First-principles data

cesium silver manganese fluoride Cs2AgMnF6 (space group Fm-3m) by DFT-PBEsol => ρ_calc 5.421 g/cm3, average nearest-neighbor distance ⟨dNN⟩ 2.227 Å, unit cell dimension a 8.728 Å, average distance from the Cs site to its 12 nearest neighbors 3.094 Å
tin tungsten oxide SnWO5 (space group Amm2) by vdW-DF => ΔHf -1.8 eV per atom
intermetallic Fe6CoPt (space group P4/mmm), +3% (001) biaxial strain by DFT-PBEsol => atomic volume 12 Å3/atom
silver chloride (space group F-43m) by GFN1-xTB (tight binding) => atomic volume 28 Å3/atom; vs observed: AgCl (Fm-3m): volume 21.33 Å³/atom (diffraction)
CoNi3Si8 (space group R-3m), +3.38% shear strain between [1-100] and [11-20] by DFT (LDA) => density of states within about 0.4 eV of the Fermi energy 0.208 states/eV per atom, E(ε) − E(0) 3.839 meV atom⁻¹, shear stress 2.936 GPa
titanium zirconium molybdenum silicide Ti2ZrMoSi4 (space group Pm) by DFT-PBE => ΔHf -0.6 eV per atom
GaSc2N3 (space group P3m1) by PBEsol0 => calculated smallest direct gap 3.932 eV
SbTaAs2F2 (space group P-6m2) by PBE+D3(BJ) => density of states within about 0.2 eV of the Fermi energy 0.275 states/eV per atom
lanthanum titanium cobalt sulfide La2TiCoS6 (space group Fm-3m) by DFT-PBEsol => density of states within about 0.2 eV of the Fermi energy 0.274 states/eV per atom, spin polarization near the Fermi level 28.83 %, largest local spin magnetic moment μ_spin 0.528 Bohr magnetons
NbMoSSe3 (space group P3m1) by DFT (LDA) => ΔHf -0.9 eV per atom
cubic Laves phase LuAl2 (space group Fd-3m), -0.75% (001) biaxial strain by DFT-PBE => density of states within about 0.2 eV of the Fermi energy 0.589 states/eV per atom, E(ε) − E(0) 1.384 meV atom⁻¹, average of the two in-plane principal stresses (tension taken as positive) -1.549 GPa
SnGe7Si4 (space group P3m1) by DFT (LDA) => atomic volume 22 Å3/atom